[DFT (r2SCAN)] W4TaTi (F-43m, no. 216): volume = 17.3 Å3/atom
[r2SCAN+D3(BJ)] C6H6N2O2Te (P-1), at 1 GPa: lowest optical-branch frequency at the BZ center (negative for an imaginary mode) = 37.63 cm-1
[DFT (LDA)] ScIrBa2O6 (Fm-3m, no. 225) (remark: doubtful: a missing or small moment may come from starting with too little spin, or none): highest spin magnetic moment among all atomic sites = 0.000 μB
[DFT (PBEsol)] GaAlIn2S4 (C2, no. 5), at 2 GPa: largest Al–ligand distance in the first coordination shell = 2.275 Å, (V − V0)/V0 = -7.725 %
[DFT (PBEsol)] Fe3TiHfSb2 (P1, no. 1): ΔEf = -0.44 eV atom⁻¹
[TM] GdFeO3-type RuSrO3: calculated band gap = 0.00 eV [lab value: band gap = 0 eV (a metal, no gap)]
[DFT (PBEsol)] AlTi3C (Pm-3m, no. 221): ΔEf = -0.65 eV atom⁻¹
[hybrid DFT (HSE06)] In4Co3FeTi8 (P1, no. 1): volume = 16.6 Å3/atom
[DFT (r2SCAN)] ZnMg2PbTe4 (Pmm2, no. 25): calculated direct band gap = 2.007 eV
[DFT (r2SCAN)] MgLa2BaS5 (I4/mcm, no. 140), -2% uniaxial strain along [110]: volume = 24.7 Å3/atom
[rVV10] TaZr5Ge4 (P4/m, no. 83), +1% biaxial strain in the (001) plane (remark: doubtful: the k-mesh, or the interpolation on it, may be too coarse): N(E) within ~0.2 eV of EF = 0.676 states/eV per atom
[DFT (PBEsol)] ZnCr4Mo (F-43m, no. 216): volume = 12.4 Å3/atom
[hybrid DFT (HSE06)] CdHg3S2Se2 (Cmm2, no. 35), on the lattice of Hg3ZnS2Se2: calculated band gap = 0.58 eV
[SCAN+rVV10] Ca2VO4 (I-42d), spins ferromagnetic: E_onset (α = 10 μm⁻¹) = 4.362 eV, reflectance R at λ = 589 nm = 11.29 %, real part of the complex refractive index at 589 nm = 2.007, absorption index k at 589 nm = 0.088, real part of the complex refractive index at 193 nm = 1.942, absorption index k at 193 nm = 0.986
[hybrid DFT (HSE06)] Pt3CrS8 (C2/m, no. 12): highest spin magnetic moment among all atomic sites = 2.953 μB
[r2SCANh] Al4PAsSb2 (I-42m, no. 121): calculated direct band gap = 1.774 eV
[DFT (PBEsol)] Cd5Ir2Ba (Immm, no. 71): volume = 22.3 Å3/atom
[DFT (PBEsol)] Al3PtIr2 (Cmmm, no. 65): volume = 13.7 Å3/atom
[DFT (PBEsol)] Bi3Cd4SbO14 (C2/m, no. 12): volume = 13.5 Å3/atom
[PET-OMat-S (machine-learned potential)] PbFe5 (P4/mmm, no. 123): ΔEf = 0.29 eV atom⁻¹
[DFT (r2SCAN)] Mg2Be2Zn3S7 (Cm): mean distance d_avg of the 4 nearest atoms from the Be site = 2.156 Å
[r2SCAN-L] Al5Mo (R-3c, no. 167): N(E) within ~0.4 eV of EF = 0.273 states/eV per atom
[DFT (PBEsol)] YScSb (P4/nmm): volume = 24.8 Å3/atom
[EV93] RhCaO6Br (P312, no. 149) (remark: doubtful): electron effective mass m* = 2.02 m_0
[PET-OMAD-S (machine-learned potential)] AuZn2Ge (P4/mmm): ΔEf = -0.01 eV atom⁻¹
[hybrid DFT (HSE06)] Hg2Pb2SSe3 (P3m1, no. 156): D_calc = 6.749 g/cm^3, ⟨dNN⟩ = 2.721 Å, a = 4.303 Å, c = 16.64 Å, mean distance d_avg of the 4 nearest atoms from the Hg site = 2.653 Å
[SCAN] Ga4Pd3AuSr2 (P-4m2, no. 115): N(E) within ~0.2 eV of EF = 0.495 states/eV per atom
[DFT (PBEsol)] Nb5Si3 (I4/mcm, no. 140), -2.4% biaxial strain in the (110) plane: N(E) within ~0.4 eV of EF = 0.425 states/eV per atom, E_strain = 24.55 meV atom⁻¹, ⟨σ∥⟩ (tension positive) = -10.75 GPa
[MACE-MPA-0 (machine-learned potential)] CuAg (P21/m, no. 11), +1.5% uniaxial strain along [001]: E_strain = 0.779 meV atom⁻¹, uniaxial normal stress (compression negative) = 1.086 GPa
[MACE-MPA-0 (machine-learned potential)] Al2InC (R-3m, no. 166): compression modulus = 78 GPa
[PET-OMat-S (machine-learned potential)] Al3Ga5Sb5As3 (Pm, no. 6) (remark: without LO-TO splitting): highest optical phonon frequency at Γ = 328 cm-1
[DFT (PBEsol)] CaBi2Ta2O9 (I4/mmm): volume = 13.2 Å3/atom [lab value: CaBi2Ta2O9 (Cmc21): volume = 13.21 Å³/atom (diffraction)]